Q: What does r2SCAN0 give for triclinic CsYIn2I4Br2 (P1, triclinic)?
A: The calculated smallest direct gap is 3.972 eV.

Q: What does DD-RSH-CAM give for orthorhombic BaAlGaSe4 (Ama2, orthorhombic)?
A: The calculated smallest direct gap is 4.268 eV.

Task: estimate the M08-HX result for monoclinic KC2N2Br (C2/m, monoclinic).
Answer: calculated smallest direct gap 8.431 eV

Q: What does HSE give for rhombohedral MgGa2GeO6 (R3, rhombohedral)?
A: The calculated smallest direct gap is 5.136 eV.

Task: estimate the HSE result for trigonal ordered In0.25Al0.75Sb0.5P0.5 (P3m1, trigonal) (+1.5% uniaxial strain along [1-100], other dimensions held).
Answer: calculated smallest direct gap 0.707 eV, energy relative to the unstrained cell 2.078 meV/atom and uniaxial stress, positive in tension 1.691 GPa

Task: estimate the LDA result for tetragonal Hf2GeN4 (I-42d, tetragonal) (-2.4% uniaxial strain along [001]).
Answer: calculated smallest direct gap 1.379 eV

Task: estimate the TASK result for orthorhombic InGa2Sb2As (Imm2, orthorhombic).
Answer: calculated smallest direct gap 0.639 eV

Q: What does LDA give for rocksalt strontia (Fm-3m, cubic) (+1% uniaxial strain along [110], other dimensions held)?
A: The calculated smallest direct gap is 3.123 eV.
Experimentally, unstrained SrO (NaCl structure, Fm-3m) has a smallest direct gap of 5.79 eV (2 K, at X).

Task: estimate the LDA result for orthorhombic germanium carbide (GeC) (Iba2, orthorhombic).
Answer: calculated smallest direct gap 0.900 eV

Task: estimate the LDA result for MgHgS2 (P3m1).
Answer: calculated smallest direct gap 0.466 eV

Task: estimate the GW (G₀W₀@r2SCAN) result for kesterite CZTSe (at 4.5 GPa).
Answer: calculated smallest direct gap 0.439 eV
In the lab, Cu2ZnSnSe4 (I-4) at ambient pressure shows a band gap of 1.05 eV (single crystal, electrolyte electroreflectance).

Task: estimate the Hartree-Fock result for AlB2N3 (P-4m2) (at 4.5 GPa).
Answer: calculated smallest direct gap 12.43 eV

Task: estimate the LDA result for orthorhombic HfTi2GeO8 (Cmmm, orthorhombic).
Answer: calculated smallest direct gap 1.810 eV

Task: estimate the r2SCAN+SOC result for tetragonal Rb2SBr4 (I4/mmm, tetragonal).
Answer: calculated smallest direct gap 2.146 eV

Task: estimate the HSE result for NiAs-type barium monoxide (+1% biaxial strain in the (10-10) plane).
Answer: calculated smallest direct gap 3.804 eV
As measured, unstrained BaO (NaCl type, Fm-3m) has a smallest direct gap of 3.98 eV (single crystal, 2 K, direct gap at X point).

Q: What does PBEsol+D3(BJ) give for SrCO3 (R3m) (+1% uniaxial strain along [1-100])?
A: The calculated smallest direct gap is 4.697 eV.

Task: estimate the HSE12 result for monoclinic ordered ZnGe0.5Si0.5N2 (Pm, monoclinic) (on the lattice of Zn2SnSiN4).
Answer: calculated smallest direct gap 2.043 eV

Task: estimate the r2SCAN+D3(BJ) result for hexagonal strontium telluride (SrTe) (P63/mmc, hexagonal) (at 3 GPa).
Answer: calculated smallest direct gap 2.317 eV
When SrTe (Fm-3m) at ambient pressure is measured, the smallest direct gap is 3.6 eV (optical spectroscopy).

Q: What does HSE give for tetragonal CuPN2 (I-42d, tetragonal)?
A: The calculated smallest direct gap is 3.658 eV.

Q: What does HSE give for TiGeO4 (Cmmm)?
A: The calculated smallest direct gap is 2.951 eV.

Task: estimate the mBEEF result for kesterite Ag2ZnSiS4.
Answer: calculated smallest direct gap 2.495 eV
As measured, Ag2ZnSiS4 (Pc) has an optical gap of 3.28 eV.

Task: estimate the HSE result for monoclinic ordered InSe0.5S0.5 (P2/m, monoclinic).
Answer: calculated smallest direct gap 2.313 eV

Task: estimate the LDA result for Mg2Cd2Hg2TeS5 (C2) (+3% uniaxial strain along [010], other dimensions held).
Answer: calculated smallest direct gap 0.481 eV

Task: estimate the HISS result for tetragonal B4P2BiSb (P-4m2, tetragonal).
Answer: calculated smallest direct gap 1.310 eV